When C₆H₁₈SSi₂ (space group No. 15) (pressurized to 4 GPa) is calculated with HSE06+D3, the calculated lowest direct bandgap is 6.464 eV. When In₇P₃As₃Sb (space group No. 44) (under +3.38% shear between [100] and [001]) is calculated with GW (G₀W₀@r2SCAN), the calculated lowest direct bandgap is 0.365 eV. We ran DSH on C₈O₄Te₂ (space group No. 58) (+3% equibiaxial strain in (001)) and found that its calculated lowest direct bandgap is 2.907 eV. When Cu2ZnCdGa2S6 (space group P1) (+2.4% biaxial strain in the (001) plane, other dimensions held) is calculated with HSE06, the calculated lowest direct bandgap is 1.482 eV, the hole effective mass (harmonic mean over directions) is 0.533 m0, the ΔE vs. the undeformed cell is 11.99 meV per atom and the average in-plane normal stress (+ tensile, − compressive) is 3.744 GPa. When rhombohedral Lu6MoO12 (space group R-3) is calculated with r2SCANh, the calculated lowest direct bandgap is 3.371 eV. We ran r2SCAN0 on Pb2Zn3S5 (space group R3m) (at 3 GPa) and found that its calculated lowest direct bandgap is 2.427 eV. We ran optPBE-vdW on NaScAg₂Cl₆ (space group No. 146) (pressurized to 6 GPa) and found that its calculated lowest direct bandgap is 3.062 eV. When Kr (space group R-3m) is calculated with DD-r2SCANH, the calculated lowest direct bandgap is 12.18 eV. When Kr (solid, Fm-3m) is measured, the band gap is 11.7 eV (from Wannier series limit, n=2 and 3 lines, optical exciton series). We ran mBEEF on chromium hexafluoride (space group No. 148) (+0.75% equibiaxial strain in (112̄0)) and found that its calculated lowest direct bandgap is 1.980 eV. We ran evGW@r2SCAN on NaScTe2 (space group P63/mmc) and found that its calculated lowest direct bandgap is 3.053 eV. We ran revTPSS on B1 beryllium oxide and found that its calculated lowest direct bandgap is 8.432 eV. When BeO (wurtzite, P63mc) is measured, the band gap is 10.6 eV. We ran LDA on InGaAlTe₃ (space group No. 8) (+2.4% equibiaxial strain in (001)) and found that its calculated lowest direct bandgap is 1.088 eV.